[DFT-HSE06] ordered W0.25Mo0.75Te2 (P-6m2): computed smallest valence-to-conduction band gap at the same k-point = 1.428 eV
[PET-OMat-S+D3(BJ) (machine-learned potential)] rhombohedral perovskite LaAlO3, under biaxial strain of +3% in the (0001) plane (remark: without LO-TO splitting): highest Γ-point phonon frequency = 693 cm^-1
[DFT-PBEsol] TiGeO4 (Cmmm): lowest ω_opt(Γ) (< 0 if imaginary) = 110.7 cm^-1
[DFT-PBEsol] BaMnO3 (P63mc) (remark: not the ground state): average volume per atom = 14 Å³/atom; vs measured: BaMnO3 (P63/mmc): volume = 13.03 Å³/atom (diffraction)
[DFT-PBEsol] GeSi3 (P3m1), -0.8% uniaxial strain along [0001]: average volume per atom = 21 Å³/atom
[DFT (LDA)] Pb2OF2 (C2/m): average volume per atom = 19 Å³/atom; vs measured: Pb2OF2 (P42/nmc): volume = 19.02 Å³/atom (diffraction)
[WC] PdAu7 (Cmmm), ε_[100] = -3%, uniaxial: average volume per atom = 17 Å³/atom
[revTPSS] trirutile NiTa2O6, spins antiparallel between neighbouring (001) planes: computed VBM–CBM gap = 1.4 eV
[DFT-r2SCAN] LiTaO3 (R-3c), +1.5% biaxial strain in the (0001) plane (remark: doubtful): me* = 0.64 mₑ
[GFN1-xTB (tight binding)] In6SbAs2P3 (P31m): lowest ω_opt(Γ) (< 0 if imaginary) = 22.59 cm^-1
[DFT-r2SCAN] IrO2 (Pa-3): B0 = 327 GPa
[PET-MAD-S 1.6 (machine-learned potential)] InBPSb (P3m1): Voigt–Reuss–Hill shear modulus = 42.09 GPa, Young's modulus E in the Hill approximation = 106.7 GPa, second-order elastic constant C11 = 140.8 GPa, second-order elastic constant C12 = 46.36 GPa, second-order elastic constant C13 = 30.76 GPa, second-order elastic constant C33 = 196.3 GPa
[MACE-MPA-0 (machine-learned potential)] KLaNb2O6 (P4/mmm): average volume per atom = 13 Å³/atom
[DFT-PBEsol] H2CdGeO4 (Pm), under biaxial strain of +1% in the (001) plane: unit-cell edge length a = 4.623 Å, lattice parameter b = 3.063 Å, lattice parameter c = 5.110 Å, D_calc = 5.769 g/cc, nearest-neighbor distance averaged over all atoms = 1.403 Å, largest Cd–ligand distance in the first coordination shell = 2.831 Å
[DFT-PBEsol] RbCl (Pm-3m), under uniaxial strain of +3.6% in the [110] direction, other dimensions fixed: nearest-neighbor distance averaged over all atoms = 3.367 Å, shortest Cl–neighbor distance in the first coordination shell = 3.367 Å, largest Cl–ligand distance in the first coordination shell = 3.448 Å
[PET-OMat-S (machine-learned potential)] Ta2VO6 (Cmmm): lowest ω_opt(Γ) (< 0 if imaginary) = 38.12 cm^-1
[GW (G₀W₀@LDA)] ordered Sn0.5Si0.5C (P-4m2): computed VBM–CBM gap = 1.9 eV
[DFT-PBE] MgCdZn2Se4 (Pm): hole effective mass mh* harmonically averaged over directions = 0.308 mₑ
[DFT-PBEsol] Cs2TiF6 (P-3m1), under biaxial strain of -1.5% in the (0001) plane: lowest ω_opt(Γ) (< 0 if imaginary) = 53.12 cm^-1, ε∞ (isotropic average) = 2.504, n∞ (orientational average) = 1.583, birefringence Δn (ne − no) = -0.032
[SCAN] YLuO3 (R32) (remark: doubtful: it includes the strain energy of another functional's geometry): formation enthalpy = -3.9 eV per atom
[vdW-DF-C09] Al4SiO8 (C2/m), at 1.5 GPa: me* = 0.39 mₑ
[DFT-PBE] AuScZn2 (Fm-3m): D_calc = 9.333 g/cc, nearest-neighbor distance averaged over all atoms = 2.782 Å, unit-cell edge length a = 6.425 Å, average nearest-neighbor distance at the 8-coordinate Sc site = 2.782 Å
[DFT (LDA)] NiW (Pmm2), -1.5% biaxial strain in the (001) plane: computed VBM–CBM gap = 0.0 eV
[DFT-HSE06] Na2Te (Pnma): computed smallest valence-to-conduction band gap at the same k-point = 2.351 eV
[PBE0@PBE] ordered Ge0.5Si0.5O2 (Cc), under biaxial strain of +1.6% in the (001) plane: computed smallest valence-to-conduction band gap at the same k-point = 6.771 eV
[AM05] GaGe2SbS5, two-dimensional (2D) nanosheet, at the lattice parameters of ScGe2SbS5 (remark: doubtful): valence band maximum below the vacuum level = 5.3 eV
[DFT-PBE] BaI2 (P-62m): average volume per atom = 43 Å³/atom; vs measured: BaI2 (Pnma): volume = 42.18 Å³/atom (diffraction)
[DFT (LDA)] rock-salt TiN (Fm-3m), -0.5% uniaxial strain along [001]: average volume per atom = 9 Å³/atom; vs measured: unstrained TiN (Fm-3m): volume = 9.51 Å³/atom (diffraction)
[DFT-PBE] tetragonal WSi2 (I4/mmm), +2% biaxial strain in the (001) plane: DOS within ~0.2 eV of EF = 0.091 states/eV per atom, energy difference ΔE with respect to the unstrained lattice = 15.87 meV per atom, average of the two in-plane principal stresses (tension taken as positive) = 9.248 GPa
[DFT-r2SCAN] B2NP (P3m1): DOS within ~0.4 eV of EF = 0.221 states/eV per atom
[DFT-PBEsol] Cu2ZnHfS4 (I-4): lowest ω_opt(Γ) (< 0 if imaginary) = 63.83 cm^-1
[DFT (LDA)] GaAl3B2N6 (P3m1), P = 12 GPa: computed smallest valence-to-conduction band gap at the same k-point = 4.073 eV